Simulation summary

HSE06 predicts that tetragonal titanium tantalum tungsten nitride Ti₂TaWN₂ in P4mm has a density of states within about 0.2 eV of the Fermi level of 0.487 states/eV per atom. WC predicts that trigonal CGe₂Si₅ in P3m1 (sheared by +1.5% between the [112̄0] and [11̄00] axes) has a density of states within about 0.2 eV of the Fermi level of 0.088 states/eV per atom. r2SCAN-L gives cubic LiTeF₆ in Fm3̄m (constrained to the AgTeF₆ lattice) a density of states within about 0.2 eV of the Fermi level of 0.541 states/eV per atom. PBEsol gives tetragonal intermetallic Au₃ZnAl₂ in P4/mmm (constrained to the Ni₃ZnAl₂ lattice) a density of states within about 0.2 eV of the Fermi level of 0.186 states/eV per atom, a Drude plasma energy (mean over directions) of 8.190 eV, a Drude plasma energy (in the basal plane) of 8.288 eV, a Drude plasma energy (along c) of 7.989 eV, a resistivity times mean free path, ρλ (mean over directions) of 9.516 10⁻¹⁶ Ω m² and a resistivity times mean free path, ρλ (in the basal plane) of 9.403 10⁻¹⁶ Ω m². TM predicts that tetragonal intermetallic NiCuSn₄ in P4/mmm has a density of states within about 0.2 eV of the Fermi level of 0.367 states/eV per atom. PBEsol predicts that Pb3Ge5 in Amm2 (+1.5% biaxial strain in the (010) plane) has a density of states within about 0.2 eV of the Fermi level of 0.246 states/eV per atom, an energy relative to the unstrained cell of 2.229 meV/atom and a mean in-plane stress, positive in tension of 0.630 GPa. vdW-DF3-opt2 gives trigonal calcium scandium copper germanide CaScCu₂Ge₂ in P3̄m1 a density of states within about 0.2 eV of the Fermi level of 0.415 states/eV per atom. WC gives orthorhombic intermetallic Re₂CoSn₃ in Cmmm (constrained to the Mn₂CoSn₃ lattice) (remark: doubtful: the result may owe much to the strain of another method's geometry) a density of states within about 0.2 eV of the Fermi level of 1.034 states/eV per atom, a spin polarisation near the Fermi level of -38.78 % and a largest spin moment on one atom of 0.822 μB. WC gives orthorhombic Nb₂BC in Amm2 (constrained to the V₂BC lattice) a density of states within about 0.2 eV of the Fermi level of 0.302 states/eV per atom and a mean Fermi velocity of 7.458 10⁵ m/s. r²SCAN gives orthorhombic Ta₂VSi₂Ge in Cmmm a density of states within about 0.2 eV of the Fermi level of 0.491 states/eV per atom, a Drude plasma energy (mean over directions) of 6.126 eV and a resistivity times mean free path, ρλ (mean over directions) of 9.175 10⁻¹⁶ Ω m². Measurements on CoPd3 (alloy, Fm-3m) find an ordered moment of 2 μB (for Co, neutron diffuse scattering). PBEsol+SOC predicts that tetragonal intermetallic CoPd₃ in P4/mmm has a density of states within about 0.2 eV of the Fermi level of 1.071 states/eV per atom, a largest spin moment on one atom of 2.007 μB and a largest orbital moment on one atom, in size of 0.101 μB. r2SCAN+SOC gives NbWSiC3 in P3m1 a density of states within about 0.2 eV of the Fermi level of 0.402 states/eV per atom.